Computed values

Formula	Space group	System	Method	Result	experiment
wurtzite AlN	P63mc	+3% uniaxial strain along [1-100]	r²SCAN+D3(BJ)	electron effective mass m* 0.30 m0	-
2H-SiC	P63mc, hexagonal	biaxially strained by +0.8% in the (0001) plane	GFN1-xTB (tight binding)	volume per atom 11.5 Å^3/atom	unstrained SiC (P63mc): volume 10.34 Å³/atom (diffraction)